Q: What does r²SCAN+rVV10 give for GeClBr (space group C2/m)?
A: The cell length a is 12.18 angstrom, the cell length b is 3.904 angstrom, the unit-cell parameter c is 7.424 angstrom, the calculated density is 3.595 g/cm3, the mean nearest-neighbor separation is 2.461 angstrom and the conventional-cell β is 100.2 deg.

Task: estimate the r2SCAN result for half-Heusler ZrPdSn (under biaxial strain of +1% in the (111) plane).
Answer: cell length a 6.389 angstrom, calculated density 8.060 g/cm3, mean nearest-neighbor separation 2.743 angstrom, minimum first-shell distance around Zr 2.741 angstrom, longest Zr bond length in the first coordination shell 2.775 angstrom and strain along the (111) plane normal -0.736 %
In experiments on unstrained ZrPdSn (AgAsMg type, F-43m), a = 6.321 Å (powder) and the density is 8.32 g/cm³ (powder, X-ray density).

Q: What does r2SCAN give for Cd5S2Se3 (space group R-3m)?
A: The cell length a is 3.955 angstrom, the unit-cell parameter c is 48.45 angstrom, the calculated density is 6.553 g/cm3 and the mean nearest-neighbor separation is 2.790 angstrom.

Q: What does HSE06 give for BaP3 (space group C2/m)?
A: The cell length a is 11.72 angstrom, the cell length b is 7.692 angstrom, the unit-cell parameter c is 4.759 angstrom, the calculated density is 3.857 g/cm3, the mean nearest-neighbor separation is 2.442 angstrom and the conventional-cell β is 112.5 deg.

Q: What does r2SCAN give for Cd2Zn3S3Se2 (space group R3m)?
A: The cell length a is 4.003 angstrom, the unit-cell parameter c is 49.85 angstrom, the calculated density is 4.861 g/cm3 and the mean nearest-neighbor separation is 2.410 angstrom.

Task: estimate the r2SCAN result for Cs2PdH4 (space group P42/mnm).
Answer: cell length a 6.202 angstrom, unit-cell parameter c 8.922 angstrom, calculated density 3.641 g/cm3, mean nearest-neighbor separation 2.079 angstrom and Cs–neighbour distance averaged over the 8 closest atoms 3.165 angstrom

Task: estimate the r2SCAN result for Ti2Ge5C7 (space group R3m).
Answer: cell length a 3.260 angstrom, unit-cell parameter c 56.16 angstrom, calculated density 5.232 g/cm3, mean nearest-neighbor separation 1.989 angstrom, minimum first-shell distance around C 1.964 angstrom and longest C bond length in the first coordination shell 2.067 angstrom

Task: estimate the PBEsol result for Na2MoO2S2 (space group C2/c).
Answer: cell length a 11.24 angstrom, cell length b 6.660 angstrom, unit-cell parameter c 9.100 angstrom, calculated density 2.846 g/cm3, mean nearest-neighbor separation 2.062 angstrom and conventional-cell β 125.4 deg

Task: estimate the r2SCAN result for CdHg5Te6 (space group P3m1).
Answer: cell length a 4.648 angstrom, unit-cell parameter c 22.75 angstrom, calculated density 7.337 g/cm3, mean nearest-neighbor separation 2.844 angstrom, minimum first-shell distance around Te 2.840 angstrom and longest Te bond length in the first coordination shell 2.852 angstrom

Q: What does HSE06 give for Ba2LaRuO6 (space group R-3) (remark: not the ground state)?
A: The cell length a is 6.061 angstrom, the unit-cell parameter c is 14.64 angstrom, the calculated density is 6.532 g/cm3, the mean nearest-neighbor separation is 2.153 angstrom and the Ba–neighbour distance averaged over the 9 closest atoms is 2.936 angstrom.

Task: estimate the r2SCAN result for HfZr4 (space group Immm) (under biaxial strain of +1% in the (010) plane).
Answer: cell length a 3.165 angstrom, cell length b 5.045 angstrom, unit-cell parameter c 14.55 angstrom, calculated density 7.768 g/cm3, mean nearest-neighbor separation 2.970 angstrom and minimum first-shell distance around Zr 2.909 angstrom

Task: estimate the HSE06+D3 result for fluorine (space group R-3m) (at a pressure of 2 GPa) (remark: doubtful: two programs disagree under rVV10).
Answer: cell length a 2.955 angstrom, unit-cell parameter c 10.44 angstrom, calculated density 2.398 g/cm3, mean nearest-neighbor separation 1.388 angstrom, minimum first-shell distance around F 1.388 angstrom and longest F bond length in the first coordination shell 1.388 angstrom
When F2 (solid) at ambient pressure is measured, the density is 1.9 g/cm³.

Q: What does r2SCAN give for Zr2TaNbGe2 (space group Immm) (+3% biaxial strain in the (001) plane)?
A: The cell length a is 3.958 angstrom, the cell length b is 4.012 angstrom, the unit-cell parameter c is 14.69 angstrom, the calculated density is 8.563 g/cm3, the mean nearest-neighbor separation is 2.807 angstrom and the minimum first-shell distance around Nb is 2.817 angstrom.

Task: estimate the r2SCAN result for GeSiCSn (space group P3m1) (at a pressure of 10 GPa).
Answer: cell length a 3.610 angstrom, unit-cell parameter c 6.027 angstrom, calculated density 5.649 g/cm3, mean nearest-neighbor separation 2.054 angstrom, minimum first-shell distance around Si 1.870 angstrom and longest Si bond length in the first coordination shell 1.870 angstrom

Q: What does r2SCAN give for Na2GeMoN4 (space group I-4) (+1.6% uniaxial strain along [001])?
A: The cell length a is 5.204 angstrom, the unit-cell parameter c is 8.389 angstrom, the calculated density is 3.955 g/cm3, the mean nearest-neighbor separation is 2.001 angstrom, the minimum first-shell distance around Ge is 1.845 angstrom and the longest Ge bond length in the first coordination shell is 1.845 angstrom.

Task: estimate the r2SCAN result for CaCu2Si (space group R-3m).
Answer: cell length a 4.084 angstrom, unit-cell parameter c 14.83 angstrom, calculated density 4.541 g/cm3 and mean nearest-neighbor separation 2.509 angstrom

Q: What does r2SCAN give for In4GaSb5 (space group Imm2) (under biaxial strain of +2.4% in the (001) plane)?
A: The cell length a is 4.695 angstrom, the cell length b is 23.43 angstrom, the unit-cell parameter c is 6.298 angstrom, the calculated density is 5.452 g/cm3, the mean nearest-neighbor separation is 2.789 angstrom and the minimum first-shell distance around Sb is 2.686 angstrom.

Q: What does r2SCAN give for CoPt3 (space group Pm-3m)?
A: The cell length a is 3.870 angstrom, the calculated density is 18.45 g/cm3 and the mean nearest-neighbor separation is 2.737 angstrom.
Experimentally, it has a = 3.831 Å (ordered Cu3Au type).

Q: What does r2SCAN give for delafossite PdCoO2 (space group R-3m) (under biaxial strain of +2.4% in the (0001) plane)?
A: The cell length a is 2.893 angstrom, the unit-cell parameter c is 17.56 angstrom, the calculated density is 7.722 g/cm3, the mean nearest-neighbor separation is 1.933 angstrom, the minimum first-shell distance around O is 1.913 angstrom and the longest O bond length in the first coordination shell is 1.995 angstrom.
In experiments on unstrained PdCoO2 (delafossite, R-3m), a = 2.83, c = 17.743 Å.

Task: estimate the r2SCAN result for LaCuS2 (space group Pmma).
Answer: cell length a 5.844 angstrom, cell length b 5.806 angstrom, unit-cell parameter c 5.858 angstrom, calculated density 4.454 g/cm3 and mean nearest-neighbor separation 2.532 angstrom
As measured, LaCuS2 (monoclinic, P21/c) has a density of 5.3 g/cm³ (single crystal, X-ray density).

Q: What does r2SCAN give for Ti3Ta3C4N2 (space group P4mm)?
A: The cell length a is 3.095 angstrom, the unit-cell parameter c is 13.12 angstrom, the calculated density is 10.07 g/cm3 and the mean nearest-neighbor separation is 2.166 angstrom.

Q: What does r2SCAN give for SiGe (space group P21) (under uniaxial strain of -2% in the [100] direction)?
A: The cell length a is 5.690 angstrom, the cell length b is 6.973 angstrom, the unit-cell parameter c is 5.828 angstrom, the calculated density is 4.340 g/cm3, the mean nearest-neighbor separation is 2.395 angstrom and the minimum first-shell distance around Ge is 2.388 angstrom.

Q: What does PBEsol give for palladium diselenide (space group Pbca)?
A: The cell length a is 6.139 angstrom, the cell length b is 6.151 angstrom, the unit-cell parameter c is 6.165 angstrom, the calculated density is 7.542 g/cm3, the mean nearest-neighbor separation is 2.487 angstrom and the minimum first-shell distance around Pd is 2.567 angstrom.
Measurements on it find a = 5.741, b = 5.866, c = 7.691 Å (powder, on the paper's own axes) and a density of 6.77 g/cm³ (distorted pyrite-type orthorhombic).

Q: What does r2SCAN give for WSi2 (space group Fmmm)?
A: The cell length a is 4.542 angstrom, the cell length b is 4.543 angstrom, the unit-cell parameter c is 7.802 angstrom, the calculated density is 9.901 g/cm3, the mean nearest-neighbor separation is 2.587 angstrom and the Si–neighbour distance averaged over the 10 closest atoms is 2.615 angstrom.
As measured, WSi2 (tetragonal, I4/mmm) has a density of 9.87 g/cm³ (theoretical density).

Task: estimate the HSE06 result for HgZn2CdSSe3 (space group Cm) (+1.5% biaxial strain in the (001) plane).
Answer: cell length a 13.97 angstrom, cell length b 4.178 angstrom, unit-cell parameter c 7.110 angstrom, calculated density 5.810 g/cm3, mean nearest-neighbor separation 2.484 angstrom and minimum first-shell distance around Zn 2.423 angstrom

Task: estimate the r2SCAN result for BaWAs3 (space group C2/m).
Answer: cell length a 17.08 angstrom, cell length b 4.595 angstrom, unit-cell parameter c 7.481 angstrom, calculated density 6.243 g/cm3, mean nearest-neighbor separation 2.603 angstrom and conventional-cell β 98.37 deg

Q: What does r²SCAN+D3(BJ) give for HfZr4S3Se7 (space group P3m1)?
A: The cell length a is 3.744 angstrom, the unit-cell parameter c is 30.41 angstrom, the calculated density is 5.363 g/cm3 and the mean nearest-neighbor separation is 2.634 angstrom.

Task: estimate the r2SCAN result for CuHg2GaTe4 (space group I-4).
Answer: cell length a 6.326 angstrom, unit-cell parameter c 12.44 angstrom, calculated density 6.973 g/cm3, mean nearest-neighbor separation 2.649 angstrom and Te–neighbour distance averaged over the 4 closest atoms 2.729 angstrom

Q: What does r2SCAN give for PdNi2AgSn2 (space group Cmmm)?
A: The cell length a is 5.476 angstrom, the cell length b is 9.287 angstrom, the unit-cell parameter c is 4.207 angstrom, the calculated density is 8.835 g/cm3, the mean nearest-neighbor separation is 2.625 angstrom and the Ag–neighbour distance averaged over the 6 closest atoms is 2.709 angstrom.

Q: What does r2SCAN give for eta-manganese(II) nitride (under uniaxial strain of -1.6% in the [001] direction)?
A: The cell length a is 2.970 angstrom, the unit-cell parameter c is 11.87 angstrom, the calculated density is 6.118 g/cm3, the mean nearest-neighbor separation is 1.970 angstrom, the minimum first-shell distance around N is 1.911 angstrom and the longest N bond length in the first coordination shell is 2.101 angstrom.
In experiments on unstrained Mn3N2 (tetragonal, I4/mmm), a = 2.974, c = 12.126 Å.

Task: estimate the rVV10 result for Sn4S5Se3 (space group P3m1).
Answer: cell length a 7.625 angstrom, unit-cell parameter c 5.930 angstrom, calculated density 4.850 g/cm3, mean nearest-neighbor separation 2.667 angstrom and S–neighbour distance averaged over the 3 closest atoms 2.648 angstrom

Q: What does r2SCAN give for CuPS3 (space group P42/mnm) (at a pressure of 8 GPa)?
A: The cell length a is 4.848 angstrom, the calculated density is 3.619 g/cm3, the mean nearest-neighbor separation is 2.066 angstrom, the minimum first-shell distance around Cu is 2.216 angstrom, the longest Cu bond length in the first coordination shell is 2.216 angstrom and the (V − V0)/V0 is -16.97 %.
Experiment gives CuPS3 (P42/mnm) at ambient pressure a = 5.256, c = 15.066 Å (X-ray diffraction).